## Pd in Fm-3m
GGA-PBEsol results
volume: 14.5 Å³/atom
experiment: volume 14.71 Å³/atom (diffraction)

## Ca2SbTaO6 in I4/m, at 6 GPa
r2SCAN+D3(BJ) results
mean electron mass: 0.58 m_e

## hexagonal LiAg2 in P-62m, hexagonal, -2.4% uniaxial deformation along [1-100]
GGA-PBE results
remark: doubtful: the k-mesh, or the interpolation on it, may be too coarse
density of states within about 0.2 eV of the Fermi level: 0.250 states/eV per atom

## orthorhombic NbMoO5 in Amm2, orthorhombic, +1.2% biaxial strain parallel to (001)
GGA-PBEsol results
density of states within about 0.2 eV of the Fermi level: 0.299 states/eV per atom
spin polarisation near the Fermi level: 33.65 %
largest spin moment on one atom: 0.287 μB
energy relative to the unstrained cell: 5.195 meV/atom
mean in-plane stress, positive in tension: 5.202 GPa

## rhombohedral HgZnTe2 in R3m, rhombohedral, in the CdZnTe2 lattice
PET-MAD-S 1.6 (machine-learned potential) results
lowest optical phonon at the zone centre (negative if imaginary): 31.75 cm⁻¹

## orthorhombic CuBiSCl2 in Cmcm, orthorhombic
r²SCAN results
calculated smallest direct gap: 0.791 eV
experiment: optical gap 1.25 eV (at an unstated temperature, by diffuse reflectance, on a polycrystalline sample)

## cubic CdS in F-43m, cubic
optB88-vdW results
bulk modulus: 55 GPa
experiment: CdS (greenockite, P63mc): bulk modulus 60.7 GPa (single crystal, 298 K, adiabatic, constant electric field)

## tetragonal GeBiSbS4 in I-4m2, tetragonal
SevenNet-l3i5 (machine-learned potential) results
energy of formation: -0.18 eV/atom

## trigonal Ga3N2As in P3m1, trigonal, -1% biaxial strain parallel to (0001)
r²SCAN results
lattice constant a: 3.405 Å
lattice constant c: 8.695 Å
density: 5.938 g/cm³
mean distance to the nearest neighbour: 2.027 Å
shortest distance from N to its first shell of neighbours: 1.945 Å
longest distance from N to its first shell of neighbours: 2.047 Å

## tetragonal LiPdGa6 in P4/mmm, tetragonal
MACE-MPA-0 (machine-learned potential) results
remark: doubtful: it relaxed to a cell whose proportions differ from the given one's by over 8%
bulk modulus: 53 GPa

## cubic TaMnNiAl in F-43m, cubic, in the TaMnIrAl lattice
r²SCAN results
calculated band gap: 0.00 eV

## tetragonal AlIn2GaAs4 in P-42m, tetragonal, +1.6% uniaxial deformation along [001]
r²SCAN results
lowest optical phonon at the zone centre (negative if imaginary): 56.90 cm⁻¹

## SnO2 in C2/m
MACE-MPA-0 (machine-learned potential) results
volume: 14.5 Å³/atom
experiment: SnO2 (P42/mnm): volume 11.91 Å³/atom (diffraction)

## hexagonal Hf3Co3GeSi2 in P-62m, hexagonal
SevenNet-0 (machine-learned potential) results
shear modulus (Hill average): 53.50 GPa
Young's modulus (Hill average): 145.0 GPa
elastic constant C11: 226.2 GPa
elastic constant C12: 128.2 GPa
elastic constant C13: 143.6 GPa
elastic constant C33: 216.4 GPa

## trigonal InGa7Se8 in P3m1, trigonal
PBE+D3(BJ) results
volume: 25.0 Å³/atom

## orthorhombic Fe2IrPtNi4 in Pmm2, orthorhombic
PET-OMat-S (machine-learned potential) results
remark: without LO-TO splitting
top optical phonon: 256 cm-1

## C15 LuAl2, +0.75% biaxial strain parallel to (001)
GGA-PBEsol results
density of states within about 0.2 eV of the Fermi level: 0.591 states/eV per atom

## defect chalcopyrite ZnGa2Se4 in I-4, +2.25% shear strain between [110] and [001]
optB88-vdW results
hole mass (harmonic mean over directions): 0.293 m_e
energy relative to the unstrained cell: 1.448 meV/atom
shear stress: 0.782 GPa

## trigonal In6NP2As3 in P3m1, trigonal
r²SCAN results
volume: 25.3 Å³/atom

## Ca3SeTe2 in P-6m2
GGA-PBE results
energy of formation: -1.68 eV/atom

## tetragonal K2PbSnI6 in P4/mmm, tetragonal
r2SCAN+rVV10 results
calculated band gap: 0.77 eV

## trigonal TaWSe2Te2 in P3m1, trigonal, +1.5% equibiaxial strain in (0001), other strain components zero
GGA-PBEsol results
remark: doubtful
density of states within about 0.4 eV of the Fermi level: 0.440 states/eV per atom

## SrSnNCl in R3m
PET-MAD-S 1.6 (machine-learned potential) results
elastic constant C44: 6.08 GPa
Poisson's ratio (Hill average): 0.378
longitudinal speed of sound in a polycrystal: 2.692 km/s
transverse speed of sound in a polycrystal: 1.191 km/s
elastic Debye temperature: 139.6 K

## In5GaS6, nanosheet, in the In5GaSe6 lattice
r2SCAN+rVV10 results
remark: doubtful
electron affinity: 4.76 eV

## RuAsP in Pmn21, -0.75% uniaxial strain along [001]
PET-MAD-S 1.6+D3(BJ) (machine-learned potential) results
volume: 15.4 Å³/atom

## tetragonal Pb2ScTaO6 in P4/mmm, tetragonal, P = 8 GPa
GGA-PBE results
calculated band gap: 1.98 eV

## tetragonal TiWO5 in I4mm, tetragonal
GGA-PBE results
remark: doubtful
mean electron mass: 0.39 m_e

## trigonal Zn2Cl3Br in P3m1, trigonal
PET-OMat-S+D3(BJ) (machine-learned potential) results
bulk modulus: 26 GPa

## WTe2, nanosheet
GGA-PBEsol results
ionization energy: 4.70 eV

## CdZnO2 in Cmmm
MACE-MPA-0 (machine-learned potential) results
volume: 15.3 Å³/atom

## cubic K2TaSbO6 in Fm-3m, cubic
SevenNet-l3i5 (machine-learned potential) results
lowest optical phonon at the zone centre (negative if imaginary): 141.2 cm⁻¹

## tetragonal LaScAl2O6 in I-42m, tetragonal
GGA-PBE results
volume: 10.4 Å³/atom